Simulation summary

Q: What does TM give for tetragonal YNbSe4 (I4_1/a, tetragonal)?
A: The cell volume per atom is 26 A^3/atom.

Task: estimate the HSE06 hybrid DFT result for Ba_{Rb} in monoclinic Rb2Ag2ZrSe2Te2 (C2, monoclinic) (substitution level 1/8).
Answer: computed largest energy gap near the Fermi level 1.791 eV, computed HOMO-LUMO gap 0.383 eV and max. atomic spin moment ms 0.344 μB

Task: estimate the DFT (PBEsol) result for the (101) surface of Sr3Ca4 (I4/mmm) (9.0 Å film).
Answer: electron work function 2.7 eV

Task: estimate the DFT (PBEsol) result for the monoclinic TlZnCl3(001) surface (C2/m, monoclinic) (film 19.4 angstroms in thickness).
Answer: surface formation energy 0.1 J/m^2

Task: estimate the DFT (PBEsol) result for Co substituting for Ge in Y2GeO5 (C2/c) (1 in 4).
Answer: net magnetic moment of the simulation cell (spin only) 5 μB and max. atomic spin moment ms 2.905 μB

Task: estimate the TM result for Ba_{Sr} in hexagonal SrHg3 (P6_3/mmc, hexagonal) (x_Ba = 25%).
Answer: electronic density of states near the Fermi level (within about 0.4 eV) 0.537 states/eV per atom

Q: What does HSE03 give for the tetragonal Ti2IrGe2(100) surface (P4/mnc, tetragonal) (film 6.4 angstroms in thickness) (remark: doubtful: it includes the strain energy of another functional's geometry)?
A: The surface formation energy is 1.6 J/m^2.

Task: estimate the PET-MAD-S 1.6 (machine-learned potential) result for the (100) surface of RbAu2PSe4 (I222) (12.8 Å film).
Answer: surface formation energy 0.3 J/m^2

Task: estimate the HSE06 hybrid DFT result for the trigonal Pb2SnS2Te(10-10) surface (P-3m1, trigonal) (film 3.7 angstroms in thickness) (remark: doubtful: the cell's symmetry or starting geometry may have kept it from a lower structure).
Answer: computed Eg^dir 0.673 eV

Q: What does r2SCAN+rVV10 give for Ge_{P} (next to 4 Ga) in orthorhombic Ga5AlP4Sb2 (Pmm2, orthorhombic) (substitution level 1/8) (remark: doubtful)?
A: The net magnetic moment of the simulation cell (spin only) is 0.333 μB and the max. atomic spin moment ms is 0.052 μB.

Q: What does HISS give for the tetragonal YScAs(101) surface (P4/nmm, tetragonal) (film 10.8 angstroms in thickness)?
A: The electronic density of states near the Fermi level (within about 0.2 eV) is 0.668 states/eV per atom.

Task: estimate the DFT (PBEsol) result for ζ-Cu10Sn3 (P6_3/m, hexagonal).
Answer: electronic density of states near the Fermi level (within about 0.4 eV) 0.228 states/eV per atom

When CdTe (F-43m) is measured, the electron affinity is 4.28 eV.
Q: What does r2SCAN meta-GGA give for a (100)-oriented surface of orthorhombic CdTe (cadmium telluride) (Pbca, orthorhombic) (film 7.8 angstroms in thickness)?
A: The EA is 4.3 eV.

Q: What does r2SCAN meta-GGA give for the (010) surface of Mg2La3In4 (C2/m) (5.0 Å film)?
A: The average nearest-neighbor distance is 3.096 angstrom, the separation of the film's two opposite outermost atomic planes is 3.028 angstrom and the shortest nearest-neighbor distance is 2.983 angstrom.

Q: What does r2SCAN meta-GGA give for the tetragonal In2GaTe3(110) surface (I4/mmm, tetragonal) (film 12.1 angstroms in thickness) (remark: doubtful)?
A: The electronic density of states near the Fermi level (within about 0.2 eV) is 0.377 states/eV per atom.

Task: estimate the DFT (PBEsol) result for Si substituting for Al (next to 6 Ni and 2 Ru) in RuNi2Al3 (P-3m1) (1 in 18).
Answer: electronic density of states near the Fermi level (within about 0.4 eV) 0.515 states/eV per atom

Q: What does r2SCAN+SOC give for the (11-20) surface of MgYAlGe2 (P3m1) (4.2 Å film)?
A: The EA is 3.5 eV.

Q: What does PET-OMat-S (machine-learned potential) give for Pb substituting for In (4-fold site) in In2Ga2N3As (R3m) (1 in 8)?
A: The substitutional energy is 1.9 eV.

Q: What does vdW-DF3-opt1 give for the (010) surface of InGaS2 (P21/m) (5.5 Å film)?
A: The EA is 3.7 eV.

Task: estimate the HSE06 hybrid DFT result for rhombohedral GaF3 (gallium trifluoride) (R-3m, rhombohedral).
Answer: electron effective mass m* 0.41 m_0

Task: estimate the r2SCAN meta-GGA result for a neutral Rh interstitial in HgRhF6 (R-3) (32-atom cell).
Answer: maximum displacement of a host atom from its unrelaxed position 0.563 angstrom

Task: estimate the r2SCAN meta-GGA result for monoclinic Ti4MoBi (C2/m, monoclinic).
Answer: cell volume per atom 18 A^3/atom

Q: What does DFT (PBEsol) give for the orthorhombic MgVO3(010) surface (Cmcm, orthorhombic) (film 15.2 angstroms in thickness)?
A: The total magnetic moment per atom is 0.2 μB per atom.

Task: estimate the r2SCAN+SOC result for monoclinic ZnPt20Ag15 (Cm, monoclinic).
Answer: electronic density of states near the Fermi level (within about 0.4 eV) 0.714 states/eV per atom